Formula & Space group & Case & Functional & Remark & Result & expt. \\
\hline
HfZrAs$_{3}$Se & P4mm & under biaxial strain of +3% in the (110) plane, other dimensions fixed & LDA & - & mean distance to the nearest neighbour 2.747 Å; shortest distance from Hf to its first shell of neighbours 2.799 Å; longest distance from Hf to its first shell of neighbours 2.897 Å & - \\
RuCoNi & I4mm & - & PBE & doubtful: it includes the strain energy of another functional's geometry & formation energy 0.16 eV/atom & - \\
InGa$_{2}$PAs$_{2}$ & P3m1 & +3% strain along [11$\bar{2}$0], no Poisson relaxation & GFN1-xTB (tight binding) & - & lowest optical phonon at the zone centre (negative if imaginary) 34.23 cm⁻¹ & - \\
Sr2CuO3 & Immm & - & PBEsol+U & - & computed band gap 0.00 eV & band gap 1.5 eV (single-chain cuprate) \\
CoRu & P2$_{1}$/m & using the CoFe cell parameters & r²SCAN & doubtful: a control may not isolate what it is meant to, or may not be quite as described & density of states within about 0.2 eV of the Fermi level 1.000 states/eV per atom & - \\
Si$_{7}$Ge$_{3}$Sn$_{4}$ & R3m & 3 GPa & GFN1-xTB (tight binding) & - & volume 24.3 Å³/atom & - \\
SiGe3O8 & Immm & - & GW (G₀W₀@PBE) & - & computed smallest direct gap 4.046 eV & - \\
Fe$_{2}$OSe & I$\bar{4}$m2 & - & PET-OMat-S (machine-learned potential) & not the ground state & lowest optical phonon at the zone centre (negative if imaginary) -123.5 cm⁻¹ & - \\
Fe$_{7}$NiB$_{4}$ & Amm2 & 2.5 GPa & PBEsol & - & magnetic moment 1.08 μB/atom & - \\
CdI$_{2}$ & - & 2D form, +1% in-plane biaxial strain & HSE06@PBE & - & computed smallest direct gap 3.570 eV & - \\
NiTa$_{2}$ & Fm$\bar{3}$m & - & LDA & - & density of states within about 0.2 eV of the Fermi level 1.186 states/eV per atom & - \\
Zn$_{3}$CTe & Pmmm & 16 GPa & LDA & - & computed band gap 0.00 eV & - \\